Computed values

Formula & Space group & Theory & Remark & Result & experiment \\
\hline
BaOs2O6 & C2/m & r²SCAN & - & largest atomic moment 0.82 μB; magnetisation 0.00 T; lead of parallel spins over the best other order -173 meV per magnetic atom & - \\
GdTh2As2Te & P63/mmc & r2SCAN+rVV10 & the magnetic order is undecided & largest atomic moment 7.04 μB; magnetisation 0.00 T; size of the spin polarisation at Fermi level 0.0 %; lead of parallel spins over the best other order -3 meV per magnetic atom & - \\
orthorhombic BiGd$_{4}$O$_{4}$Br & No. 65 & r2SCAN+rVV10 & - & largest atomic moment 6.85 μB; magnetisation 0.00 T; lead of parallel spins over the best other order -7 meV per magnetic atom & - \\
hexagonal Pt$_{5}$Ir$_{2}$B & No. 187 & r²SCAN & - & largest atomic moment 0.11 μB; magnetisation 0.05 T; size of the spin polarisation at Fermi level 4 %; lead of parallel spins over the best other order 0.0 meV per magnetic atom & - \\
tetragonal USbTe & No. 129 & GGA-PBE & - & largest atomic moment 2.44 μB; magnetisation 0.36 T; size of the spin polarisation at Fermi level 87 %; lead of parallel spins over the best other order 4 meV per magnetic atom & ordered moment 1.93 μB (tetragonal P4/nmm, single crystal, for U, magnetization), saturation moment per atom 0.6433 μB (2 K, vibrating-sample magnetometry) \\
hexagonal CoRb$_{3}$S$_{3}$ & No. 176 & r²SCAN & the magnetic order is undecided & largest atomic moment 2.52 μB; magnetisation 0.18 T; lead of parallel spins over the best other order 0.0 meV per magnetic atom & - \\
tetragonal AlGaMn & No. 129 & r²SCAN & - & largest atomic moment 3.25 μB; magnetisation 0.00 T; size of the spin polarisation at Fermi level 0.0 %; lead of parallel spins over the best other order -18.9 meV per magnetic atom & - \\
orthorhombic MnCdMg$_{2}$Te$_{4}$ & No. 62 & r2SCAN+rVV10 & - & largest atomic moment 4.39 μB; magnetisation 0.00 T; lead of parallel spins over the best other order -4.5 meV per magnetic atom & - \\
BaGdCuTe3 & Cmcm & r²SCAN & - & largest atomic moment 7.01 μB; magnetisation 0.00 T; lead of parallel spins over the best other order -1 meV per magnetic atom & - \\
rhombohedral Ni$_{7}$Lu$_{2}$ & No. 166 & GGA-PBE & - & largest atomic moment 0.35 μB; magnetisation 0.13 T; size of the spin polarisation at Fermi level 26 %; lead of parallel spins over the best other order 5 meV per magnetic atom & - \\
monoclinic MnGeO$_{4}$ & No. 14 & r2SCAN+U & - & largest atomic moment 2.58 μB; magnetisation 0.00 T; lead of parallel spins over the best other order -18.8 meV per magnetic atom & - \\
orthorhombic NiO$_{2}$H$_{2}$ & No. 31 & r2SCAN+U+rVV10 & - & largest atomic moment 1.69 μB; magnetisation 0.00 T; lead of parallel spins over the best other order -26 meV per magnetic atom & NiO2H2 (beta, brucite type, P-3m1): ordered moment 2 μB (powder, for Ni, neutron diffraction) \\
monoclinic V$_{3}$Fe$_{5}$O$_{12}$ & No. 5 & r2SCAN+U & - & largest atomic moment 3.89 μB; magnetisation 0.05 T; lead of parallel spins over the best other order -194 meV per magnetic atom & - \\
triclinic Mn$_{4}$Na$_{5}$O$_{10}$ & No. 1 & r2SCAN+U & - & largest atomic moment 3.31 μB; magnetisation 0.00 T; lead of parallel spins over the best other order -3 meV per magnetic atom & - \\
tetragonal Be$_{7}$Mn$_{6}$ & No. 139 & r²SCAN & - & largest atomic moment 2.82 μB; magnetisation 0.00 T; size of the spin polarisation at Fermi level 0.0 %; lead of parallel spins over the best other order -21 meV per magnetic atom & - \\
KLaNbMoO6 & C2/m & r²SCAN & - & largest atomic moment 1.39 μB; magnetisation 0.00 T; lead of parallel spins over the best other order -119 meV per magnetic atom & - \\
FeRhAs & Pnma & r²SCAN & - & largest atomic moment 2.82 μB; magnetisation 0.00 T; size of the spin polarisation at Fermi level 0.0 %; lead of parallel spins over the best other order -11.4 meV per magnetic atom & - \\
hexagonal EuCl$_{3}$ & No. 176 & r²SCAN & - & largest atomic moment 6.25 μB; magnetisation 0.69 T; lead of parallel spins over the best other order 3 meV per magnetic atom & - \\
orthorhombic FeLiO$_{2}$ & No. 74 & r2SCAN+U & - & largest atomic moment 3.93 μB; magnetisation 0.00 T; lead of parallel spins over the best other order -119 meV per magnetic atom & FeLiO2 (tetragonal, I41/amd): ordered moment 4.5 μB (for Fe, 77 K) \\
PbMn4O5 & R-3m & r2SCAN+U & - & largest atomic moment 4.27 μB; magnetisation 0.00 T; lead of parallel spins over the best other order -50 meV per magnetic atom & - \\
tetragonal TaRb$_{2}$Br$_{6}$ & No. 139 & r2SCAN+rVV10 & - & largest atomic moment 0.59 μB; magnetisation 0.00 T; lead of parallel spins over the best other order -8 meV per magnetic atom & - \\
Ba3MnNbO7 & I4mm & r2SCAN+U & the magnetic order is undecided & largest atomic moment 3.54 μB; magnetisation 0.26 T; size of the spin polarisation at Fermi level 89 %; lead of parallel spins over the best other order 0.0 meV per magnetic atom & - \\
tetragonal NiF & No. 119 & r²SCAN & - & largest atomic moment 1.15 μB; magnetisation 0.64 T; size of the spin polarisation at Fermi level 76 %; lead of parallel spins over the best other order 5 meV per magnetic atom & - \\
AgScVSe4 & Imma & r2SCAN+rVV10 & - & largest atomic moment 1.50 μB; magnetisation 0.09 T; size of the spin polarisation at Fermi level 52 %; lead of parallel spins over the best other order 15 meV per magnetic atom & - \\
triclinic Cs$_{3}$NiO$_{6}$ & No. 2 & r2SCAN+U & - & largest atomic moment 0.80 μB; magnetisation 0.15 T; lead of parallel spins over the best other order 2 meV per magnetic atom & - \\
rhombohedral VFeF$_{6}$ & No. 148 & r²SCAN & - & largest atomic moment 3.96 μB; magnetisation 0.35 T; lead of parallel spins over the best other order 32 meV per magnetic atom & - \\
wolframite-type ReMnO$_{4}$ & No. 13 & r2SCAN+rVV10 & the magnetic order is undecided & largest atomic moment 3.96 μB; magnetisation 0.71 T; size of the spin polarisation at Fermi level 100 %; lead of parallel spins over the best other order 0.0 meV per magnetic atom & - \\
tetragonal Pt$_{2}$Co$_{2}$V & No. 139 & r²SCAN & the magnetic order is undecided & largest atomic moment 2.06 μB; magnetisation 0.00 T; size of the spin polarisation at Fermi level 0.0 %; lead of parallel spins over the best other order -1.6 meV per magnetic atom & - \\
orthorhombic FeKSb$_{2}$ & No. 51 & r2SCAN+rVV10 & - & largest atomic moment 3.10 μB; magnetisation 0.00 T; size of the spin polarisation at Fermi level 0.0 %; lead of parallel spins over the best other order -221 meV per magnetic atom & - \\
hexagonal AuKSb & No. 194 & r²SCAN & - & largest atomic moment 0.08 μB; magnetisation 0.03 T; size of the spin polarisation at Fermi level 35 %; lead of parallel spins over the best other order 6.3 meV per magnetic atom & - \\
monoclinic RhMnO$_{3}$ & No. 9 & r2SCAN+U & - & largest atomic moment 3.54 μB; magnetisation 0.89 T; size of the spin polarisation at Fermi level 100 %; lead of parallel spins over the best other order 57.4 meV per magnetic atom & - \\
RbFe4Ni3As2 & R-3m & r²SCAN & - & largest atomic moment 2.96 μB; magnetisation 0.97 T; size of the spin polarisation at Fermi level 40 %; lead of parallel spins over the best other order 0.0 meV per magnetic atom & - \\